At the DFT-r2SCAN level, Mg2RuIrZn2 [Pm] shows a density of states within about 0.4 eV of the Fermi level of 0.419 states/eV per atom, a spin polarisation near the Fermi level of -19.01 % and a largest spin moment on one atom of 0.789 μB.
At the DFT-PBEsol level, the point defect Au$_{\mathrm{Sc}}$[0] in ScPtAu [I4mm, No. 107] (supercell size: 27 atoms) shows a density of states within about 0.4 eV of the Fermi level of 0.452 states/eV per atom.
According to DFT-HSE06, a neutral Al-on-Pd antisite in La2Ir3PdAl4 [P-4m2] (40-atom cell, from the pure elements) (remark: doubtful: it includes the strain energy of another functional's geometry) has a formation energy of 1.55 eV.
At the DFT-HSE06 level, the (100) surface of Ta4N5 [I4/m] (6.8 Å film) (remark: doubtful: it includes the strain energy of another functional's geometry) shows a surface energy of 2.18 J/m².
According to DFT-r2SCAN, ordered Sr$_{1.5}$Ca$_{1.5}$Sn$_5$ [C2, No. 5] has a transverse speed of sound in a polycrystal of 1.938 km/s and an elastic Debye temperature of 206.1 K.
According to DFT-HSE06, the (11-20) surface of CaSn2Te3 [P-3m1] (8.9 Å film) has a surface energy of 0.29 J/m².
At the MACE-MPA-0 (machine-learned potential) level, the point defect Hg$_{\mathrm{Al}}$ (site 1 of 4) in Al [P31m, No. 157] (substituted fraction x = 1/54) shows a substitution energy of 0.69 eV.
At the PBEsol+DMFT level, the point defect O$_{\mathrm{i}}$[0] in Mg$_6$RhAg$_2$ [P$\bar{3}$m1, No. 164] (supercell size: 36 atoms) shows a largest lasting moment of a d shell in the paramagnet of 0.039 μB and a largest instantaneous moment of a d shell of 0.907 μB.
At the DFT-r2SCAN level, the point defect V$_{\mathrm{Cs}}$[0] (6-fold site) in Cs$_2$AgCuO$_4$ [Amm2, No. 38] (supercell size: 32 atoms) shows a net spin moment of the cell of 1 μB and a largest spin moment on one atom of 0.082 μB.
At the DFT-PBEsol level, a CaMg$_2$Y$_3$(110) slab [P4/mmm, No. 123] (film thickness 10.6 Å) shows a work function of 3.27 eV.
At the WC level, Nb$_2$Pt$_3$ [Fmmm, No. 69] shows a density of states within about 0.4 eV of the Fermi level of 0.632 states/eV per atom.
According to DFT-r2SCAN, rhombohedral BaTiO$_3$ has a volume of 13.0 Å³ per atom. When it is measured, the volume is 12.84 Å³/atom (diffraction).
At the DFT-PBEsol level, PtAu$_2$Zn [I$\bar{4}$m2, No. 119] shows a lattice constant a of 3.995 Å and a lattice constant c of 7.838 Å.
At the DFT-PBEsol level, Cu$_3$AgHg$_2$Si$_2$S$_8$ [P1, No. 1] shows a mean electron effective mass of 0.14 electron masses.
At the PET-OMAD-S (machine-learned potential) level, an Y$_2$Pt$_6$P(0001) slab [R$\bar{3}$m, No. 166] (film thickness 22.7 Å) shows a surface energy of 1.07 J/m².
At the DFT-r2SCAN level, a Ru$_4$Pt(10$\bar{1}$0) slab [P6$_3$/mmc, No. 194] (film thickness 9.4 Å) shows a surface energy of 2.82 J/m².